DFT results

formula	symmetry	system	measured	functional	remark	result
epsilon-FeSi	P213	(001) surface, 8.9 Å film	-	DFT-PBE	doubtful	average nearest-neighbor distance 2.304 Å; vertical distance between the film's topmost and bottommost nuclei 7.437 Å; shortest interatomic distance d$_{min}$ 2.279 Å
SnGeO4	P21/c	-	-	rigid-ion Morse (force field)	-	atomic volume 10 Å³ per atom
In2SeS	P63mc	sheet, 1 layer	-	r²SCAN+D3(BJ)	doubtful	VBM depth below vacuum 6.6 eV
InBP$_2$	R3m, No. 160	neutral native P interstitial (P$_\text{i}$), 28-atom supercell, referenced to the pure elements	-	DFT (LDA)	-	E$_f$ -0.4 eV
C	Fd-3m	(110) surface, 11.4 Å film, hydrogen-capped	bulk C (diamond II, Fd-3m): band gap = 5.47 eV	r²SCAN+rVV10	-	calculated electronic band gap 2.4 eV
Ge$_2$N$_2$O	Imm2, No. 44	(110)-oriented surface, film thickness 5.9 Å	-	DFT-HSE06	-	calculated electronic band gap 2.6 eV
ordered Zr$_{0.5}$Ti$_{0.5}$O$_2$	Pnc2, No. 30	neutral missing Ti atom (VTi), calculated in a cell of 24 atoms	undoped Zr0.5Ti0.5O2 (alloy, Pbcn): band gap = 3.65 eV (diffuse reflectance at room temperature)	DFT-PBEsol	-	calculated maximum bandgap in the neighbourhood of the Fermi energy 2.317 eV; calculated energy gap between occupied and unoccupied states 0.000 eV
HfNbAl6	C2/m	-	-	DFT-r2SCAN	-	density of states N(E) averaged over approximately E$_F$ ± 0.4 eV 0.255 states/eV per atom
BeNi3Al2	Cmmm	(010) surface, 12.0 Å film	-	DFT-PBE	-	density of states N(E) averaged over approximately E$_F$ ± 0.2 eV 0.499 states/eV per atom
SrPbNiWO6	F-43m	-	-	WC	-	magnetic moment 0.2 Bohr magnetons per atom
Sn2ZrTiO6	P4mm	-	-	LDA+U	doubtful: it relaxed to a cell whose proportions differ from the given one's by over 8%	atomic volume 13 Å³ per atom
MoTaS$_4$	Cm, No. 8	-	-	PBE+D3(BJ)	-	a-axis lattice constant 11.90 Å; lattice constant b 3.235 Å; unit-cell parameter c 5.614 Å; density ρ 6.306 g/cc; average nearest-neighbor distance 2.421 Å; β (conventional cell) 99.04 deg